{"compound": "InAlSb2", "space_group": "P3m1", "system": "+1% uniaxial strain along [11-20]", "method": "PET-OMAD-S (machine-learned potential)", "softest optical mode frequency at q = 0 (negative if unstable) [1/cm]": 39.02}
{"compound": "trigonal Ga5AlP6", "space_group": "No. 157", "method": "HSE06@PBE", "calculated lowest direct bandgap [eV]": 2.291}
{"compound": "NiAs-type MoN", "space_group": "No. 194", "system": "+3% uniaxial deformation along [1-100], cell otherwise fixed", "method": "GGA-PBE", "density of states N(E) averaged over approximately EF ± 0.2 eV [states/eV per atom]": 0.498, "average Fermi velocity [10⁵ m/s]": 6.523, "strain energy per atom [meV per atom]": 14.57, "applied uniaxial stress (σ > 0 for tension) [GPa]": 15.63}
{"compound": "Pb2ZrTiO6", "space_group": "Pmm2", "system": "+1% biaxial strain in the (001) plane", "method": "GGA-PBEsol", "calculated lowest direct bandgap [eV]": 2.289}
{"compound": "NaCl-type CeS", "system": "with the lattice vectors of LaS", "expt.": "unstrained CeS (Fm-3m): ordered moment = 0.57 μB (for Ce)", "method": "r²SCAN", "largest local spin magnetic moment μ_spin [Bohr magnetons]": 1.065, "Poisson's ratio from the Hill-averaged bulk and shear moduli": 0.243, "aggregate compressional wave velocity VP [km s⁻¹]": 4.565, "polycrystalline transverse sound velocity [km s⁻¹]": 2.659, "θD from elastic constants [K]": 298.3}
{"compound": "orthorhombic MnFe2Pt4Ni5", "space_group": "No. 25", "method": "DFT-LDA", "maximum distance from Fe to its first-shell neighbors [angstrom]": 2.665}
{"compound": "SnSF2", "space_group": "P4/mmm", "method": "AM05", "c13 [GPa]": -3.11, "c33 [GPa]": 140.3, "c44 [GPa]": 14.26, "Poisson's ratio from the Hill-averaged bulk and shear moduli": 0.267, "aggregate compressional wave velocity VP [km s⁻¹]": 4.979, "polycrystalline transverse sound velocity [km s⁻¹]": 2.807}
{"compound": "HgI2", "system": "two-dimensional (2D) nanosheet", "method": "HSE06@PBE", "E_vac − E_VBM [eV]": 6.82}